Simulation summary

formula, symmetry, system, theory, result, observed
RbPd3Bi4 intermetallic, "P-3m1, No. 164", -, r²SCAN, energy of formation -0.31 eV per atom, -
strontium cadmium oxide SrCd3O4, "Cmmm, No. 65", -, r²SCAN, energy of formation -1.67 eV per atom, -
indium tantalum fluoride In11Ta4F24, "P-1, No. 2", "wavelength: 633, thickness: 10", "r²SCAN+rVV10, from the optical spectrum", plasma energy of the free electrons 2.50 eV, -
iron selenide Fe2Se3, "Imm2, No. 44", -, r²SCAN, net moment 0.00 μB per atom, -
lithium scandium sulfide LiScS2, "R-3m, No. 166", -, r²SCAN+rVV10, "lowest optical vibration at Γ 191 cm⁻¹; highest vibration at Γ, with the longitudinal shift 409 cm⁻¹", -
Ni7Ga9 intermetallic, "P-3m1, No. 164", -, "a learned potential, at 300 K with vibrations, on a structure that the potential relaxed and DFT didn't", volume at 300 K with vibrations by a learned potential 13.28 Å³ per atom, -
potassium phosphide K2P3, "Fmmm, No. 69", -, r²SCAN+rVV10 with independent particles and r²SCAN+rVV10's gap, electronic permittivity by independent particles 6.95; spread of the onset of absorption between polarisations 0.44 eV, -
Hg2GeO4, "Fddd, No. 70", -, r²SCAN+rVV10, "hole mass in the heaviest direction 3.71 mₑ; holes' distance to the next band at their edge 0.26 eV; electrons' least distance to the next band, among the states near their edge 2.86 eV; holes' least distance to the next band, among the states near their edge 0.00 eV; distance from the electrons' edge to the other spin's 0.00 eV; distance from the holes' edge to the other spin's 0.00 eV", -
Rb2TeSeS, "Cm, No. 8", -, HSE, computed band gap 1.56 eV, -
Sr2AuBi intermetallic, "I4/mmm, No. 139", -, r²SCAN+rVV10, density 7.73 g/cm³; cohesive energy 3.50 eV/atom; states at Fermi level 0.02 per eV per atom, -
nickel beryllium hydride Ni6Be2H3, "P4/mmm, No. 123", -, "phonons alone in r²SCAN, at 300 K", mean free path of electrons at 300 K in r2SCAN 13.4 nm, -
ZnSrOS, "P63mc, No. 186", -, r²SCAN, energy of formation -2.05 eV per atom, -
K2NbO3(OH), Pc, -, "r²SCAN, of the electrons alone, at long wavelengths", refractive index 1.917; birefringence 0.211, -
vacancy-ordered double perovskite HfCs2Br6, -, -, r²SCAN+rVV10, computed least direct gap 3.62 eV, -
Ca(OH)F, P21/m, -, PBE0, volume 11.5 Å³ per atom, -
Y2O3, R-3c, -, r²SCAN, bulk modulus 148 GPa, "Y2O3 (Ia-3): bulk modulus 146 GPa (powder, equation of state)"